First-principles data

compound, space group, method, remark, result, experiment
gamma-Ni31Si12, -, optB86b-vdW, -, spin moment of Ni 0.00 μB, -
baryte (barium sulfate), -, r²SCAN, -, cohesive energy 5.15 eV per atom, "cohesive energy = 2929 kJ/mol (298 K, standard enthalpy of atomisation)"
orthorhombic arsenic pentoxide, -, r²SCAN+D3, -, lattice constant a 4.637 Å; lattice constant b 8.417 Å; lattice constant c 8.679 Å, "a = 4.626, b = 8.449, c = 8.646 Å (diffraction, on the paper's own axes)"
RhGa3, P4_2/mnm, r²SCAN+D4, -, formation energy -0.43 eV per atom, "formation enthalpy = -179.6 kJ/mol (powder, high-temperature direct synthesis calorimetry)"
ZrSnS3, Pnma, r²SCAN+D4, without LO-TO splitting, highest zone-center phonon frequency 336 cm⁻¹, "highest zone-centre phonon = 331.5 cm⁻¹ (single crystal, 5 K, Raman)"
marcasite iron ditelluride, Pnnm, MS2, -, volume 20.8 Å³ per atom, volume = 21.44 Å³/atom (diffraction)
LiGdF4, I41/a, LDA, -, static dielectric constant 8.3, -
wurtzite zinc sulfide, P6_3mc, r²SCAN-L, -, volume 19.7 Å³ per atom, volume = 19.81 Å³/atom (diffraction)
B11 TiAg, -, OFR2, -, volume 16.8 Å³ per atom, TiAg (P4/mmm): volume = 17.17 Å³/atom (diffraction)
bixbyite indium oxide, -, GGA-PBE, -, calculated band gap 0.94 eV, band gap = 2.8 eV (cubic)
chalcopyrite silver gallium selenide, I-42d, r²SCAN, -, lattice constant a 6.016 Å; lattice constant c 10.995 Å, "a = 5.985, c = 10.9 Å (chalcopyrite, 298 K)"
stibnite Sb2S3, Pnma, vdW-DF2, from a calculation that gave no moduli, elastic constant C11 20.5 GPa; elastic constant C12 12.2 GPa; elastic constant C13 11.7 GPa; elastic constant C33 28.2 GPa; elastic constant C44 20.5 GPa; elastic constant C66 0.2 GPa, -
galenobismutite (PbBi2S4), -, rev-vdW-DF2, -, volume 25.1 Å³ per atom, volume = 25.19 Å³/atom (diffraction)
Ca5(PO4)3F (calcium fluoride phosphate), P6_3/m, B3LYP, -, lattice constant a 9.506 Å; lattice constant c 6.886 Å, "a = 9.37, c = 6.88 Å (apatite)"
RuGa2, Fddd, "PET-MAD (a learned potential that was trained on r²SCAN), at its own relaxed structure and not DFT's", -, volume 13.9 Å³ per atom, -
rhombohedral antimony telluride, -, r²SCAN, -, isotropic shear modulus 12.1 GPa; isotropic Young's modulus 29.6 GPa; isotropic Poisson's ratio 0.223; elastic constant C11 66.0 GPa; elastic constant C12 17.3 GPa; elastic constant C13 8.0 GPa, "shear modulus = 18 GPa (polycrystal, 300 K, resonant ultrasound), Young's modulus = 45 GPa (polycrystal, 300 K, resonant ultrasound)"